First-principles data

1. monoclinic Cu3AsCl3 [Pm]: PBEsol density of states within about 0.2 eV of the Fermi level 0.108 states/eV per atom, shear modulus (Hill average) 14.42 GPa, Young's modulus (Hill average) 37.63 GPa, Poisson's ratio (Hill average) 0.304, longitudinal speed of sound in a polycrystal 3.464 km/s, transverse speed of sound in a polycrystal 1.837 km/s
2. MnAu6Ag2 [C2/m], -2.4% biaxial strain in the (100) plane: MGGAC net moment 0.50 μB/atom
3. cubic Sc-Co-Sn compound ScCo2Sn [Pm-3m]: r2SCAN (remark: doubtful) volume 15.2 Å³/atom; vs lab value: ScCo2Sn (Fm-3m): volume 14.81 Å³/atom (diffraction)
4. monoclinic TiAsSe4 [P2/m]: HSE06+D3(BJ) density of states within about 0.2 eV of the Fermi level 0.305 states/eV per atom